Simulation summary

## LiO (P4$_{2}$/mnm), at 10 GPa
DFT-LDA results
mean atomic volume: 7.6 Å³ per atom
experiment: LiO (P63/mmc) at ambient pressure: volume 8.47 Å³/atom (diffraction)

## AlScYN$_{3}$ (P3m1)
rev-vdW-DF2 results
mean atomic volume: 11.4 Å³ per atom

## WRu$_{3}$O$_{8}$ (Immm)
HISS results
mean atomic volume: 10.6 Å³ per atom

## Sb$_{2}$Ti$_{4}$O$_{11}$ (C2/m)
DFT-LDA results
mean atomic volume: 11.7 Å³ per atom

## FeTi$_{3}$Co$_{4}$ (Im-3m)
SevenNet-l3i5 (machine-learned potential) results
mean atomic volume: 12.5 Å³ per atom

## TiPt5 (Cmmm)
r2SCAN meta-GGA results
mean atomic volume: 15.1 Å³ per atom

## GaMgPt$_{2}$ (P4/mmm)
PET-OMAD-S (machine-learned potential) results
mean atomic volume: 15.0 Å³ per atom

## MgCd3Te2SSe (Pm)
r2SCAN meta-GGA results
mean atomic volume: 30.4 Å³ per atom

## AlB$_{4}$N$_{5}$ (I-4), at 4 GPa
DFT (PBEsol) results
mean atomic volume: 6.6 Å³ per atom

## InPd$_{3}$ (Pm-3m), +1% uniaxial strain along [001]
DFT (PBEsol) results
mean atomic volume: 15.7 Å³ per atom

## MgZnTe2 (I-42d)
DFT-LDA results
mean atomic volume: 30.1 Å³ per atom

## PbAlBHfSe$_{6}$ (R3)
r2SCAN meta-GGA results
mean atomic volume: 26.0 Å³ per atom

## GeSnS$_{3}$Te (P3m1), -1% biaxial strain in the (0001) plane
HSE06+D3(BJ) results
mean atomic volume: 21.4 Å³ per atom

## CsCl-type FeSi, +1% biaxial strain in the (110) plane
HSE06 hybrid DFT results
mean atomic volume: 10.1 Å³ per atom

## AgYO$_{2}$ (P6$_{3}$/mmc)
LDA+U results
mean atomic volume: 15.7 Å³ per atom

## Al$_{8}$AsN$_{7}$ (F-43m)
DFT (PBEsol) results
mean atomic volume: 11.8 Å³ per atom

## Al$_{2}$SrTe$_{4}$ (I422)
PBEsol+D3(BJ) results
mean atomic volume: 30.5 Å³ per atom

## HfNb2 (P-6m2)
vdW-DF3-opt1 results
mean atomic volume: 18.9 Å³ per atom

## Zr$_{3}$SSe$_{5}$ (P3m1), at 2 GPa
GFN1-xTB (tight binding) results
remark: doubtful: it relaxed to a cell whose proportions differ from the given one's by over 8%
mean atomic volume: 22.9 Å³ per atom

## Mg2Au3Zn3 (Amm2)
PET-MAD-S 1.6 (machine-learned potential) results
mean atomic volume: 16.8 Å³ per atom

## RuNbO$_{4}$ (Cmmm)
HSE06 hybrid DFT results
mean atomic volume: 11.0 Å³ per atom

## Cd$_{2}$ZnMgTe$_{4}$ (Cm), +3% biaxial strain in the (010) plane
DFT-LDA results
mean atomic volume: 31.9 Å³ per atom

## In$_{3}$Mg (Pm-3m)
r2SCAN meta-GGA results
mean atomic volume: 24.2 Å³ per atom

## SnGeSi8C2 (Cm)
HSE06 hybrid DFT results
mean atomic volume: 17.9 Å³ per atom